| Formula | Symmetry | System | Theory | Volume [Å³/atom] | lab value |
|---|---|---|---|---|---|
| In4Bi3P | P-43m | - | r2SCAN+rVV10 | 34 | - |
| MgIn2Se2S2 | R-3m, No. 166 | - | r2SCAN+rVV10 | 26 | - |
| spinel Co3Se4 | Fd-3m, No. 227 | - | r2SCAN+rVV10 | 18 | Co3Se4 (C2/m): volume 16.40 Å³/atom (diffraction) |
| La2PdGa | P2_1/m, No. 11 | NM calculation | r2SCAN meta-GGA | 27 | - |
| In2SnBi2 | C2/m, No. 12 | - | r2SCAN+rVV10 | 29 | - |
| Cu2Te3 | C2/m | - | vdW-DF-cx | 23 | - |
| Ca5V3O12 | Pnma | - | r2SCAN+U | 14 | - |
| CuRh2O4 | I4_1/amd, No. 141 | - | r2SCAN meta-GGA | 11 | volume 10.76 Å³/atom (295 K, diffraction) |
| Bi3SbS6 | P21/m | - | HSE06 hybrid DFT | 27 | - |
| MnFeAl | P6_3/mmc, No. 194 | - | r2SCAN meta-GGA | 13 | - |
| Tl2ZrSe3 | P2_1/m, No. 11 | - | HSEsol | 28 | - |
| Hf2NbAl | Cmcm, No. 63 | - | r2SCAN meta-GGA | 19 | - |